half-Heusler TiPtGe (space group F-43m), +1.6% uniaxial strain along [001] by r2SCANh => calculated smallest direct gap 2.465 eV
NaLiAs2Se4 (space group Cm), +2% uniaxial deformation along [010] by HSE06 hybrid DFT => calculated smallest direct gap 0.890 eV
Sb2GaP3 (space group P3m1) by HSE06@PBE => calculated smallest direct gap 1.202 eV
ordered Cd0.25Zn0.75O (space group P3m1), (0001)-plane biaxial strain: +1.5%, cell clamped out of plane by LAK => calculated smallest direct gap 0.756 eV; vs observed: Cd0.25Zn0.75O (alloy, P63mc): band gap 2.46 eV (film, near-band-edge luminescence)
Y3Sc4N7 (space group R-3m), 29% unlike-species pairs, R-3m ordering by optB88-vdW (remark: doubtful: the gap is so narrow that the bands may be crossed or inverted) => calculated smallest direct gap 0.694 eV
ZrPdS4 (space group P2/m) by HSEsol => calculated smallest direct gap 1.083 eV
ordered Si1.5Ge0.5C (space group Cc), +2.4% isotropic strain within the (001) plane by HSE06 hybrid DFT => calculated smallest direct gap 0.916 eV
Y2HfSiO7 (space group Cm), +0.5% uniaxial strain along [001] by DFT-LDA => calculated smallest direct gap 4.738 eV
Li4GeCS6 (space group Cm) by DFT (PBE) => calculated smallest direct gap 1.260 eV
BeSiN2 (space group P3m1) by DFT (PBEsol) => calculated smallest direct gap 3.677 eV
InGaAlAs3 (space group P3m1) by r2SCAN meta-GGA => calculated smallest direct gap 0.573 eV
wurtzite AlN, +2% uniaxial deformation along [0001] by HSE03 => calculated smallest direct gap 5.284 eV; vs observed: unstrained AlN (2H, P63mc): band gap 6.2 eV (300 K)
ordered W0.5Mo0.5Se2 (space group P-6m2), +1.5% isotropic strain within the (0001) plane by GFN1-xTB (tight binding) => calculated smallest direct gap 1.144 eV; vs observed: unstrained W0.5Mo0.5Se2 (alloy, P63/mmc): smallest direct gap 1.6 eV (80 K, reflectance)
In2Al2GaSb5 (space group C2) by HSE06@PBE => calculated smallest direct gap 1.151 eV
Ag6BiSbSe6 (space group R3), +4.5% shear strain between [11-20] and [1-100] by HSE06@PBE => calculated smallest direct gap 1.819 eV
MoCrS4 (space group P-6m2), -1.2% isotropic strain within the (0001) plane by PBE+D3(BJ) => calculated smallest direct gap 0.799 eV